| Compound | Symmetry | System | Theory | Remark | Result | observed |
|---|---|---|---|---|---|---|
| (112̄0)-oriented trigonal Al₂In₂P₃As surface | P3m1 | 6.1 Å thick film | PBEsol | - | EA 4.5 eV | - |
| monoclinic SnAg₅Mg₆ | C2/m | neutral missing Ag atom (v(Ag)) (site 3 of 3), pure-element reservoirs, 24-atom supercell | MACE-MPA-0 (machine-learned potential) | - | E_form 0.6 eV | - |
| (101̄0)-oriented hexagonal Fe₆SiGe₂ surface | P6̄2m | 22.3 Å thick film | r2SCAN | - | electron work function 4.6 eV | - |
| tetragonal Al₅RuTaTi | P4/mmm | - | r2SCAN | - | V/N 15 Å^3/atom | - |
| CaV2O6 | C2/c | (001) surface, 11.1 Å film | PBEsol | - | surface energy γ 0.6 J/m2 | - |
| LaZr2NiN4 | Cmcm | Co substituting for Ni, 1 in 4 | r2SCAN | - | substitution energy E_sub -0.3 eV | - |
| Tl2PtCl5Br | I4mm | (100) surface, 13.8 Å film | LDA | - | IP 7.0 eV | - |
| (110)-oriented tetragonal thulium vanadate surface | I4₁/amd | 7.5 Å thick film | PBEsol | - | surface energy γ 0.8 J/m2 | - |
| rhombohedral Sn₄Pt₂Rh | R3̄m | - | r2SCAN | - | V/N 21 Å^3/atom | - |
| cubic LuLiRb₂Cl₆ | Fm3̄m | Se substitutional on Cl (Se(Cl)), dopant: Se, 8.33% | HSE06 | - | net spin magnetisation per cell 1 μ_B; largest atomic spin magnetic moment 0.520 μ_B | - |
| trigonal Nb₃SBr₇ | P3m1 | - | r²SCAN+D3(BJ) | - | cell parameter a 7.115 Å; c 6.328 Å; theoretical density 5.208 g cm⁻³; nearest-neighbor distance averaged over all atoms 2.558 Å; average interlayer spacing 6.329 Å | a = 7.101, c = 6.304 Å (single crystal, single-crystal X-ray diffraction) |
| tetragonal ScAsTe | P4/nmm | neutral Sc interstitial (Scᵢ), periodic cell with 24 atoms | r2SCAN | - | maximum host-atom displacement 0.318 Å | - |
| (100)-oriented orthorhombic Zn₃Cd₂S₃Se₂ surface | Imm2 | 7.9 Å thick film | HSEsol+SOC | - | theoretical band gap 2.7 eV | - |
| monoclinic PtPdLa₃Ge₂ | C2/c | - | PBEsol | - | ΔE_f -0.9 eV per atom | - |
| rhombohedral Ga₅InSb₆ | R3 | neutral Ga interstitial (Gaᵢ), pure-element reservoirs, 24-atom supercell | r2SCAN | doubtful | E_form 1.8 eV | - |
| cubic calcium fluoride | Fm3̄m | Mn substitutional on Ca (Mn(Ca)), 1 in every 8 substituted | r²SCAN+rVV10 | - | substitution energy E_sub 4.3 eV | - |
| tetragonal ScTe₄ | P4/mcc | - | HSE06 | doubtful: it includes the strain energy of another functional's geometry | ΔE_f -0.7 eV per atom | - |
| VSn2S2Se4 | Cm | sheet, 2 layers | rVV10 | - | electron work function 5.8 eV | - |
| (100)-oriented orthorhombic ordered Hg₀.₅Zn₀.₅S surface | Pmn2₁ | 9.8 Å thick film | Stillinger-Weber (force field) | - | surface energy γ 0.9 J/m2 | - |
| monoclinic WTa₅C₆ | C2/m | Si substitutional on C (Si(C)) (next to 4 Ta and 2 W), 1 in every 18 substituted | r²SCAN+SOC | - | DOS within ~0.4 eV of E_F 0.339 states/eV per atom | - |
| Al2SiO5 | Pnnm | - | mBEEF | doubtful: it includes the strain energy of another functional's geometry | ΔE_f -3.3 eV per atom | formation enthalpy = -2590.3 kJ/mol (andalusite, 298 K) |
| trigonal Fe₂Ti₃Zr₆Hf₃Se₄ | P31m | - | r²SCAN+rVV10 | - | DOS within ~0.4 eV of E_F 0.716 states/eV per atom; enthalpy of mixing ΔH_mix from the P31m end members Hf₃Zr₃FeSe₂ and Zr₃Ti₃FeSe₂ 31.81 meV per atom | - |
| trigonal AlCuPtY₃Mg₃ | P3 | neutral Pt interstitial (Ptᵢ), pure-element reservoirs, 27-atom supercell | r2SCAN | - | E_form -1.2 eV | - |
| IrBiS | Pca21 | - | r2SCAN | - | ΔE_f -0.3 eV per atom | - |